First-principles data

- SnGeC2 (Cm), -0.5% biaxial strain in the (001) plane: HSE06@PBE theoretical band gap Eg 2.9 eV
- CdZnSSe (#156), -2.25% biaxial strain parallel to (0001): GW (G0W0@PBE) theoretical band gap Eg 1.5 eV; vs experimental value: Cd0.5Zn0.5S0.5Se0.5 (wurtzite, P63mc): band gap 2.45 eV (film, 300 K, optical transmission)
- VTaSi₂ (#47): LAK theoretical band gap Eg 0.0 eV
- Ba₂ZrSnO₆ (#123): r2SCAN meta-GGA theoretical band gap Eg 2.7 eV; vs experimental value: BaZr0.5Sn0.5O3 (alloy, Pm-3m): band gap 4.2 eV (UV-vis diffuse reflectance at room temperature)
- SnPb₄SeTe₄ (#160): r2SCAN0 theoretical band gap Eg 1.4 eV
- CaHfMoO₆ (#149): revPBE theoretical band gap Eg 2.7 eV
- AgCrS₂ (#166): DFT (PBE) theoretical band gap Eg 0.8 eV
- fluorite CaF₂, uniaxial [001] strain of +3%, laterally clamped: DFT (PBEsol) theoretical band gap Eg 7.0 eV; vs experimental value: unstrained CaF2 (Fm-3m): band gap 12.0 eV (298 K)
- H-LaBO₃, uniaxial [001] strain of +2%: DFT (PBE) theoretical band gap Eg 4.0 eV
- GeSi₃O₈ (#47), uniaxial [001] strain of -1.5%, laterally clamped: DFT (PBE) theoretical band gap Eg 4.2 eV
- Ge₂SSe, 2D sheet, both in-plane lattice constants changed by +4%: DFT (PBEsol) theoretical band gap Eg 1.3 eV
- BaSrCrBiSe₆ (#216): DFT (PBEsol) theoretical band gap Eg 0.0 eV
- HfZr₃Se₈ (#215), external pressure of 0.5 GPa: GLLB-SC (remark: doubtful: the k-points may have missed a band edge, or a crossing of bands) theoretical band gap Eg 1.4 eV
- GeHfO4 (P-421m): PBE0@PBE theoretical band gap Eg 5.1 eV
- CdSn₅O₆ (#8), uniaxial [100] strain of -0.75%: DFT-LDA theoretical band gap Eg 0.4 eV
- Li₄SrSe₂I₂ (#123): HSEsol theoretical band gap Eg 3.0 eV
- Ca₂TiFeO₆ (#123): HSE06 hybrid DFT theoretical band gap Eg 0.0 eV
- CdZnSe₂ (#156): r2SCAN+D3(BJ) theoretical band gap Eg 1.3 eV; vs experimental value: CdZnSe2 (alloy, F-43m): band gap 2.1 eV (experimental value quoted from Adachi's 2009 compilation)
- hexagonal graphite (C), +2% biaxial strain parallel to (0001): HSE03 theoretical band gap Eg 0.0 eV; vs experimental value: unstrained C (graphite, P63/mmc): band gap 0.0 eV (0 K)
- InTe (P-6m2): PBE+D3(BJ) theoretical band gap Eg 0.2 eV; vs experimental value: InTe (tetragonal TlSe-type, I4/mcm): band gap 0.4 eV (77 K, scanning tunnelling spectroscopy)
- Sn₂S₃Se, 2D sheet: DFT (PBEsol) theoretical band gap Eg 0.9 eV
- GaSbSe2Te, sheet, +4.5% biaxial strain in its plane: HSE06@PBE theoretical band gap Eg 0.5 eV
- CoPdSi₂ (#4), +1.6% biaxial strain parallel to (001): DFT (PBE) theoretical band gap Eg 0.0 eV
- rock-salt NaCl, external pressure of 4 GPa: HSE06@PBE theoretical band gap Eg 7.0 eV; vs experimental value: NaCl (Fm-3m) at ambient pressure: band gap 8.6 eV (298 K)